* orthorhombic CaCl2 in No. 58: HSE06 a 6.358 Å, lattice parameter b 6.473 Å; vs observed: a = 6.24, c = 4.2 Å (on the paper's own axes)
* Zr2InC MAX phase: r2SCAN+D3 a 3.349 Å, c-axis lattice parameter 14.954 Å; vs observed: a = 3.34, c = 14.91 Å (MAX phase)
* RhGa3 in P42/mnm: vdW-DF3-opt2 a 6.517 Å, c-axis lattice parameter 6.638 Å; vs observed: a = 6.481, c = 6.527 Å (powder XRD)
* diopside (CaMgSi2O6) in C2/c: B3LYP a 9.860 Å, lattice parameter b 9.003 Å, c-axis lattice parameter 5.315 Å, interaxial angle β 106.58 degrees; vs observed: a = 9.743, b = 8.923, c = 5.251 Å (on the paper's own axes)
* cotunnite-type BaBr2: PBEsol a 8.155 Å, lattice parameter b 4.903 Å, c-axis lattice parameter 9.832 Å; vs observed: a = 8.276, b = 4.956, c = 9.919 Å (diffraction, on the paper's own axes)
* K1 Sb1 in No. 14: r2SCAN a 7.231 Å, lattice parameter b 6.997 Å, c-axis lattice parameter 13.485 Å, interaxial angle β 114.93 degrees; vs observed: a = 7.156, b = 6.917, c = 13.355 Å (diffraction, on the paper's own axes)
* xenotime YPO4: revTPSS a 6.935 Å, c-axis lattice parameter 6.031 Å; vs observed: a = 6.894, c = 6.052 Å (tetragonal)
* orthorhombic GeS in No. 62: HSEsol a 10.367 Å, lattice parameter b 3.607 Å, c-axis lattice parameter 4.290 Å; vs observed: a = 10.47, b = 3.641, c = 4.297 Å (diffraction, on the paper's own axes)
* monoclinic MoO2 in No. 14: r2SCAN0 a 5.528 Å, lattice parameter b 4.830 Å, c-axis lattice parameter 5.606 Å, interaxial angle β 119.02 degrees; vs observed: a = 5.611, b = 4.856, c = 5.628 Å (monoclinic, on the paper's own axes)
* Eu3 In2 P4 in No. 58: B3LYP a 7.056 Å, lattice parameter b 16.260 Å, c-axis lattice parameter 4.326 Å; vs observed: a = 6.699, b = 16.097, c = 4.271 Å (90 K, diffraction, on the paper's own axes)
* L12 YbIn3: PBE0 a 4.670 Å; vs observed: a = 4.611 Å (diffraction)
* Cs2 Hg3 I8 in No. 8: rVV10 a 7.409 Å, lattice parameter b 21.980 Å, c-axis lattice parameter 7.678 Å, interaxial angle β 110.60 degrees
* scheelite SrWO4: PBE a 5.488 Å, c-axis lattice parameter 12.125 Å; vs observed: a = 5.416, c = 11.95 Å (scheelite)
* cubic PrH2: vdW-DF3-opt2 a 5.525 Å; vs observed: a = 5.517 Å (fcc)
* diaspore (AlO(OH)): rev-vdW-DF2 a 9.468 Å, lattice parameter b 2.860 Å, c-axis lattice parameter 4.403 Å; vs observed: a = 9.425 Å (Pbnm b is Pnma a, on the paper's own axes)
* F2 Pb1 in No. 225: PBEsol a 5.899 Å; vs observed: a = 5.93 Å (β, fluorite, 298 K)
* Cu2 In1 Mn1 in No. 225: revTPSS a 6.092 Å; vs observed: a = 6.21 Å (L2_1 Heusler)
* Au1 I3 Rb1 in No. 12: HSEsol a 13.219 Å, lattice parameter b 7.843 Å, c-axis lattice parameter 8.751 Å, interaxial angle β 117.26 degrees; vs observed: a = 13.447, b = 7.873, c = 8.767 Å (single crystal, 200 K, single-crystal X-ray diffraction, on the paper's own axes)
* pyrite-type MnTe2 in Pa-3: r2SCAN a 6.952 Å; vs observed: a = 6.95 Å (C2 (pyrite type), diffraction)
* Ba1 In2 La2 S7 in No. 55: r2SCAN a 11.701 Å, lattice parameter b 12.516 Å, c-axis lattice parameter 4.096 Å
* HfRh3 in Pm-3m: rVV10 a 3.976 Å; vs observed: a = 3.916 Å (Cu3Au type)
* B20 PtAl: PBE a 4.916 Å; vs observed: a = 4.866 Å (FeSi type)
* Bi2 Ge3 O9 in No. 176: revTPSS a 6.998 Å, c-axis lattice parameter 10.034 Å; vs observed: a = 7.006, c = 9.786 Å (diffraction)
* Bi1 I1 Se1 in No. 62: BLYP (remark: it relaxed far from the starting structure) a 10.718 Å, lattice parameter b 4.445 Å, c-axis lattice parameter 14.133 Å; vs observed: a = 8.707, b = 4.22, c = 10.584 Å (on the paper's own axes)
* Cs1 In1 Te2 in No. 15: PBEsol a 12.346 Å, lattice parameter b 12.347 Å, c-axis lattice parameter 18.066 Å, interaxial angle β 101.09 degrees
* cubic Y2O3 in No. 206: MS2 a 10.591 Å; vs observed: a = 10.607 Å (cubic)
* orthorhombic FeSi2: revTPSS a 9.729 Å, lattice parameter b 7.701 Å, c-axis lattice parameter 7.734 Å; vs observed: a = 9.877, b = 7.814, c = 7.83 Å (beta, orthorhombic, Cmce setting, powder XRD, on the paper's own axes)
* Cr5B3 in I4/mcm: HSEsol a 5.405 Å, c-axis lattice parameter 9.926 Å; vs observed: a = 5.46 Å (Cr5B3 type)
* skutterudite CoAs3: revPBE a 8.307 Å; vs observed: a = 8.204 Å (skutterudite, 298 K)
* C15 NdPt2: r2SCAN+D3 a 7.718 Å; vs observed: a = 7.694 Å (C15 Cu2Mg type)
* LaFeO3 perovskite in No. 62: PBEsol a 5.390 Å, lattice parameter b 7.620 Å, c-axis lattice parameter 5.441 Å; vs observed: a = 3.92 Å (perovskite, on the paper's own axes)
* rock-salt RbF: r2SCAN+rVV10 a 5.588 Å; vs observed: a = 5.652 Å (fcc, 298 K)